1. orthorhombic YScAl₂N₄ (space group Pmm2): DFT (PBEsol) calculated smallest valence-to-conduction band gap at the same k-point 0.885 eV
2. monoclinic Si₅GeN₈ (space group Pm), +2% biaxial strain parallel to (001): DFT (PBE) harmonic mean of the directional hole effective masses 1.072 m_0, average in-plane stress (σxx + σyy)/2 (tensile > 0) 8.183 GPa
3. monoclinic Ge₃CoP₃ (space group P2₁): DFT (PBE) largest atomic spin magnetic moment 0.000 μ_B
4. CuAu-ordered Ga₂AsP, -4.5% biaxial strain in (001), no Poisson relaxation: DFT (PBEsol) electron effective mass m* 0.30 m_0
5. hexagonal HfMoN₂ (space group P6̄m2), under 15 GPa: AM05 volume per atom 10 Å³/atom
6. petedunnite (CaZnSi2O6) (space group C2/c), +1.5% shear strain between [100] and [010]: rigid-ion Morse (force field) strain energy Es 0.383 meV atom⁻¹, tangential stress 0.740 GPa
7. cubic perovskite PbSnO3 (space group Pm-3m): r2SCAN meta-GGA calculated E_gap 2.2 eV [expt.: PbSnO3 (Fd-3m): band gap 2.8 eV (powder, UV-vis diffuse reflectance)]
8. cubic PbF₂ (space group Fm3̄m), -1.2% biaxial strain parallel to (001): vdW-DF electron effective mass m* 0.64 m_0
9. tetragonal HfTi₃N₄ (space group P4/mmm): DFT (PBEsol) volume per atom 10 Å³/atom
10. trigonal CdZn₇S₈ (space group P3m1), [0001], [11̄00] shear strain component = +5.4%: DFT (PBE) strain energy Es 4.806 meV atom⁻¹, tangential stress 1.357 GPa
11. trigonal La₅AlO₉ (space group P3m1): PBE0@PBE calculated E_gap 4.4 eV
12. W₂S₃Se, two-dimensional (2D) nanosheet, uniaxial strain of -1.5% parallel to the shortest primitive vector: DFT-LDA calculated E_gap 1.9 eV